BiSb3Se3Te3, two-dimensional structure by PBE+D3(BJ) (remark: doubtful) → ionization energy 5.67 eV
LiLaSn2O6 [Fm-3m] by MACE-MPA-0+D3(BJ) (machine-learned potential) (remark: without LO-TO splitting) → highest-frequency Γ mode without LO–TO splitting 847 cm-1
Hf3CN2 [C2/m], -3% biaxial strain in the (001) plane, other dimensions held by DFT-r2SCAN → ⟨d_NN⟩ 2.201 Å, shortest Hf–X distance (X in the first shell) 2.192 Å, longest Hf–neighbour distance in the first coordination sphere 2.291 Å
Co3LaSi2 [P6/mmm] by DFT-PBE (remark: doubtful) → density of states within about 0.2 eV of the Fermi energy 0.451 states/eV per atom
ZrCdMgGeO6 [R3] by DFT-PBE (remark: doubtful: it includes the strain energy of another functional's geometry) → formation enthalpy -2.23 eV atom⁻¹
NiCo4Mn3 [Amm2] by SevenNet-l3i5 (machine-learned potential) → bulk modulus K 195 GPa
Cu5Ir [R-3m] by MACE-MPA-0 (machine-learned potential) → lowest Γ-point phonon frequency excluding acoustic modes (imaginary reported as negative) -85.97 cm-1
AlGa3N4 [P3m1] by HSE06@PBE → computed E_gap 3.65 eV; vs measured: Al0.25Ga0.75N (alloy, amorphous): optical gap 4.1 eV (film, from transmission cutoff near 300 nm, UV-visible transmission)
anti-Ruddlesden-Popper Ca4Sb2O [I4/mmm] by PET-OMAD-S (machine-learned potential) → G_H 33.92 GPa, polycrystalline Young's modulus (Hill) 83.28 GPa, single-crystal elastic constant C11 102.0 GPa, single-crystal elastic constant C12 29.51 GPa, single-crystal elastic constant C13 25.61 GPa, single-crystal elastic constant C33 94.01 GPa
ZnBeSTe [Cm], -1.6% biaxial strain in the (001) plane by DFT-PBEsol (remark: doubtful) → harmonic mean of the directional hole effective masses 0.304 m0
CoTiSi [P-62m], +1% biaxial strain in the (0001) plane by DFT-PBEsol → cell volume per atom 12.7 Å3/atom
lanthanum hexaboride [Pm-3m] by DFT-PBEsol (remark: without LO-TO splitting) → highest-frequency Γ mode without LO–TO splitting 1292 cm-1; vs measured: highest zone-centre phonon 1258 cm⁻¹ (single crystal, A1g mode, highest of the Raman-active modes, Raman scattering)
Al5CuTa2 [P4/mmm] by EAM (force field) → lowest Γ-point phonon frequency excluding acoustic modes (imaginary reported as negative) 62.01 cm-1
cubic BaZrO3 [Pm-3m], +1% biaxial strain in the (111) plane by MACE-MPA-0 (machine-learned potential) → cell volume per atom 15.6 Å3/atom; vs measured: unstrained BaZrO3 (Pm-3m): volume 14.73 Å³/atom (diffraction)
wurtzite aluminum arsenide [P6_3mc] by DFT-PBE → cell volume per atom 23.6 Å3/atom; vs measured: AlAs (F-43m): volume 22.67 Å³/atom (diffraction)
In2AlGaS6 [R3] by RPBE → CBM effective mass 0.10 m0
In3As2Sb [P3m1], -1.5% uniaxial strain along [11-20] by PET-OMat-S (machine-learned potential) → E_strain 1.313 meV atom⁻¹, uniaxial stress (tension positive) -0.856 GPa
TiHfSe4 [P-4m2] by DFT-PBE → lowest Γ-point phonon frequency excluding acoustic modes (imaginary reported as negative) -86.55 cm-1
MoW2S6 [Cm], +1.2% biaxial strain in the (001) plane by CHGNet 0.3.0+D3(BJ) (machine-learned potential) → cell volume per atom 17.9 Å3/atom
Co2K2O3F2 [Cm] by PBE+U → largest on-site spin moment 2.920 μ_B
GaInSe2 [P-6m2] by vdW-DF-cx (remark: without LO-TO splitting) → highest-frequency Γ mode without LO–TO splitting 296 cm-1
CuAu-I AlGaAs2 by DFT-PBE (remark: doubtful) → direction-averaged optical dielectric constant 11.98
TiRuSr2O6 [P4/mmm], -0.8% biaxial strain in the (001) plane by DFT (LDA) → density of states within about 0.2 eV of the Fermi energy 0.364 states/eV per atom, degree of spin polarisation around E_F 11.61 %
Co2Fe [P-6m2], -2.4% biaxial strain in the (0001) plane by EAM (force field) → E_strain 14.77 meV atom⁻¹, direction-averaged in-plane stress σ_ip (positive for tension) -9.534 GPa
CSi9 [I-4] by GLLB-SC → computed E_gap 1.40 eV
Ge5Si3 [P3m1], at 4 GPa by Tersoff (force field) → lowest Γ-point phonon frequency excluding acoustic modes (imaginary reported as negative) 79.17 cm-1
ScLa3O6 [P3m1] by DFT-r2SCAN (remark: doubtful: it includes the strain energy of another functional's geometry) → formation enthalpy -3.67 eV atom⁻¹
CuCo5 [P-6m2], +1.5% biaxial strain in the (0001) plane by DFT (LDA) → net spin moment 1.29 μ_B/atom
Mo2SeTe3 [P3m1], +1.5% uniaxial strain along [11-20], other dimensions held by DFT (LDA) → E_strain 2.378 meV atom⁻¹, uniaxial stress (tension positive) 2.110 GPa
SnSiO4 [P2], -1% uniaxial strain along [010] by mBJ → computed E_gap 4.30 eV
GeSi2N4 [R3m], +2.4% uniaxial strain along [1-100] by AM05 → harmonic mean of the directional hole effective masses 0.845 m0
Ga2AlScN4 [Pm], +3.6% shear strain between [001] and [100] by PET-OMat-S (machine-learned potential) → E_strain 4.040 meV atom⁻¹, shear stress τ 2.898 GPa